compound, symmetry, system, functional, remark, result, experimental value
CdAlSbTe, R3m, -, HSE, -, net magnetization 0.00 μB/atom, -
Ca3Pd2O7, Cmc2_1, -, r²SCAN, -, shear modulus μ 63 GPa; modulus of elasticity 165 GPa, -
MgVO3 (10-14) surface, R-3, -, r²SCAN, -, surface energy per unit area 1.05 J/m^2, -
RbScO2, P6_3/mmc, -, r²SCAN, -, ΔE_f -2.92 eV/atom, -
SrIrIn2 (041) surface, Cmcm, -, r²SCAN, -, E_vac − E_F 3.34 eV, -
Rb3(SH)S, P21/c, -, "derived from HSE06, and from the study of self-trapping (r2SCAN+rVV10, with the carrier's self-interaction removed), with any spin-orbit correction", -, computed band gap (including any spin-orbit correction) minus the self-trapped hole level depth 1.80 eV, -
tenorite (cupric oxide), -, -, "harmonic phonons (r2SCAN+U, with PBEsol+U's Born charges)", -, "softest zone-centre optic mode frequency (r²SCAN+U, negative when imaginary) 164 cm⁻¹; r2SCAN+U maximum zone-center phonon frequency without the nonanalytic correction 648 cm⁻¹; minimum phonon frequency over cell-doubling q-points calculated with r2SCAN+U (negative values indicate imaginary modes) 29 cm⁻¹; largest imaginary phonon frequency (r2SCAN+U, reported as negative, 0 if none) 0 cm⁻¹; upper limit of the r²SCAN+U phonon spectrum 648 cm⁻¹; mean phonon wavenumber at the r²SCAN+U level 337 cm⁻¹", "highest zone-centre phonon = 625 cm⁻¹ (monoclinic (tenorite), powder, 300 K, Raman spectroscopy)"
Ta2S, P4/nmm, -, r2SCAN+rVV10, -, cell volume per atom 16.9 Å^3/atom, Ta2S (Pbcm): volume = 17.35 Å³/atom (diffraction)
Zr3Ir, I-42m, -, r²SCAN, -, cell volume per atom 20.8 Å^3/atom, volume = 20.59 Å³/atom (diffraction)
VBe8Sn3Si4P16, I-4, -, HSEsol, -, ΔE_f -0.34 eV/atom, -
NaNd3MnTi3O12, P1, -, HSE, 4f moments left out, net magnetization 0.00 μB/atom, -
strontium zirconate, Cmcm, -, HSE, -, computed E_g 5.09 eV, -
Ni25Si9 (10-10) surface, P-3, -, "learned potential, on a structure that it relaxed and DFT didn't", -, "MLIP adsorption energy of CO at the MLIP-relaxed geometry, without DFT relaxation -1.64 eV; MLIP adsorption energy of OCH3 at the MLIP-relaxed geometry, without DFT relaxation -0.89 eV; MLIP adsorption energy difference (CO minus OCH3) on an MLIP-relaxed structure without DFT relaxation -0.75 eV", -
pyrite-type CdS2, Pa-3, (210) surface, r²SCAN, -, surface energy per unit area 0.46 J/m^2, -
ZnHfN2, P3m1, -, r2SCAN+rVV10, -, "computed smallest direct band-gap energy E_g,dir 2.96 eV", -
TlAgTe2, P4/nmm, (201) surface, r2SCAN+rVV10, -, E_vac − E_F 5.02 eV, -